DFT results

Os1 Sc2 (I4/mmm), compare: mixture by LDA against the same mixture relaxed again -> LDA energy relative to the mixture of competing phases 0.0 meV/atom
MoCoSi (P-62m) by r2SCAN -> net magnetization 0.52 μB per atom
Gd2S3-type Y2O3 by r2SCAN -> volume per atom 12.8 Å³/atom; vs measured: Y2O3 (Ia-3): volume 14.87 Å³/atom (diffraction)
Cu1 Li1 Ni1 Sn1 (F-43m) by r2SCAN+rVV10 -> calculated band-gap energy 0.00 eV
Au2 Cu1 Nb1 Se4 (P-42m) by r2SCAN+rVV10 -> volume per atom 25.2 Å³/atom
B3 Na1 Sn1 Ti2 (P-3m1) by r2SCAN -> B0 102 GPa
Ca3 Cs1 O1 (P4mm) by r2SCAN -> volume per atom 44.9 Å³/atom
Al1 Ga2 P3 (P3m1), (11-20)-oriented surface by r2SCAN -> specific surface energy 0.95 J/m2
C1 La3 Pb1 (Pm-3m) by r2SCAN+rVV10 -> B0 66 GPa
Ru3Zn (Pmma) by LDA -> B0 285 GPa
Ga1 In2 N3 (Cmc21) by r2SCAN -> hydrogenic donor ionization energy ED 7.2 meV, donor Bohr radius 81.0 Å, effective static dielectric constant seen by a point charge 12.5
Ag32 Ir1 N15 O16 S8 (P1) by r2SCANh -> formation enthalpy -0.01 eV per atom
Mg2 S1 Se1 (P4/mmm) by r2SCAN -> calculated band-gap energy 2.81 eV
Ti2TaOs2Au2 (I4/mmm), (001) surface by r2SCAN -> specific surface energy 1.41 J/m2
Se3 Y2 (Immm) by G0W0 with spin-orbit coupling -> calculated band-gap energy 2.52 eV
tetragonal tungsten bronze Ba3Nb5O15 by r2SCAN -> mass per unit volume 5.82 g/cm³, energy relative to competing phases 1 meV/atom, cohesive energy per atom 6.64 eV per atom, DOS at EF 0.11 per eV per atom
Bi15 O8 Se16 Tc1 (P4mm) by r2SCAN+rVV10 (remark: the magnetic order is undecided) -> net magnetization 0.10 μB per atom
O24 Si1 Sr23 (Cm) by r2SCAN -> net magnetization 0.00 μB per atom
Au1 S2 Y4 (Cmcm), neutral S vacancy (V(S)), S-rich growth conditions by r2SCAN -> formation energy 4.91 eV
Ag2 Hg1 S4 Si1 (Pc) by HSE06 -> calculated direct gap Eg^dir 2.07 eV, calculated energy gap including spin-orbit interaction 2.04 eV
Ag2 Ba2 Nd1 (P4/mbm) by PBEsol -> rigidity modulus 12 GPa, Young's modulus (Y) 33 GPa
As2 Ba1 Be2 (I4/mmm) by HSE06 -> calculated band-gap energy 0.69 eV
Ag1 Sc1 Te6 Ti2 (P-31m) by r2SCAN -> formation enthalpy -0.85 eV per atom
Ge2 O6 Ti1 (Pbcn), (110)-oriented surface by r2SCAN -> E_vac − E_VBM 7.51 eV